Simulation summary

compound, space group, case, experiment, theory, result
BiTeI, P3m1, after r2SCAN+rVV10 structural relaxation, BiTeI (P-3m1): band gap = 0.38 eV, PBE0, theoretical least direct gap 2.29 eV
LiIO₃, P6₃, -, "electronic permittivity = 3.61 (in the basal plane, measured optical dielectric tensor)", DFT-HSE06, electronic permittivity 3.17
B2 CsI, -, -, band gap = 6.4 eV, BLYP, theoretical band gap 3.46 eV
Sr₂ZnSn₂OS₆, P4̄2₁m, -, "a = 9.664, c = 6.33 Å (tetragonal)", DFT-r2SCAN, lattice constant a 9.709 Å; lattice constant c 6.372 Å
Cs-I, -, -, "a = 6.14 Å (bcc, 298 K)", RPBE, lattice constant a 6.413 Å
AgAsSe₂, R3̄m, -, "AgAsSe2 (phase not stated): formation enthalpy = -54.4 kJ/mol (298 K, EMF)", AM05, formation energy -0.07 eV per atom
K₂O₂, Cmce, -, volume = 19.10 Å³/atom (diffraction), "MACE-MPA-0 (a learned potential that was trained on PBE), at its own relaxed structure and not DFT's", volume 19.9 Å³ per atom
pyrite-type MnTe2, Pa-3, -, "ordered moment = 4.28 μB (for Mn, 4 K, neutron diffraction)", DFT-PBE, spin moment of Mn 3.19 μB